Q: What does DFT-PBEsol give for AlBN₂ in P3m1, trigonal (under biaxial strain of +1% in the (0001) plane)?
A: The V/N is 8 Å^3/atom.

Q: What does DFT-PBE give for TaMnP in P4/nmm, tetragonal (at the lattice parameters of VMnP)?
A: The near-Fermi-level density of states (DOS, window half-width ≈ 0.2 eV) is 0.686 states/eV per atom, the spin polarization around the Fermi energy is -28.05 % and the maximum atom-resolved spin moment is 0.964 μB.

Task: estimate the DFT (LDA) result for LiAg₂ in P2/m, monoclinic (+1% strain applied along the [010] axis) (remark: without LO-TO splitting).
Answer: highest phonon wavenumber at q = 0 (without LO–TO splitting) 383 1/cm

Q: What does GW (G0W0 from PBE) give for rock-salt AgCl in Fm-3m (+3% shear strain between [001] and [110])?
A: The calculated band gap Eg is 2.1 eV.
As measured, unstrained AgCl (Fm-3m) has a band gap of 3.25 eV.

Q: What does LAK give for Hf2NbCN2 in Imm2?
A: The heat of formation is -1.4 eV atom⁻¹.

Task: estimate the MS2 result for Ge₂COS in Cc, monoclinic (under biaxial strain of +1.5% in the (001) plane).
Answer: hole effective mass (harmonic mean over directions) 1.570 m₀

Task: estimate the optB88-vdW result for GeSi₂O₆ in C222, orthorhombic.
Answer: electron effective mass m* 0.54 m₀

Task: estimate the PBE+U result for Mg₂VAs₂O₉ in I4cm, tetragonal.
Answer: heat of formation -2.3 eV atom⁻¹

Task: estimate the DFT-r2SCAN result for Ti4PtNi3Si4 in Pm (-1.2% biaxial strain in the (001) plane).
Answer: V/N 13 Å^3/atom

Q: What does DFT-PBEsol give for PbSrHfTiO₆ in Pmm2, orthorhombic (remark: without LO-TO splitting)?
A: The highest phonon wavenumber at q = 0 (without LO–TO splitting) is 794 1/cm.

Task: estimate the revPBE result for Na₂Zn in I4/mcm, tetragonal (at the lattice parameters of Na₂Au) (remark: doubtful).
Answer: near-Fermi-level density of states (DOS, window half-width ≈ 0.2 eV) 0.402 states/eV per atom

Q: What does DFT-PBE give for SrHfCO in R3m, rhombohedral (under biaxial strain of -1.6% in the (0001) plane)?
A: The lattice constant a is 3.374 Å, the cell length c is 18.01 Å, the density is 8.254 g/cm^3, the ⟨dNN⟩ is 2.348 Å, the distance from hafnium to the closest atom in its first coordination shell is 2.206 Å and the longest Hf bond length in the first coordination shell is 2.414 Å.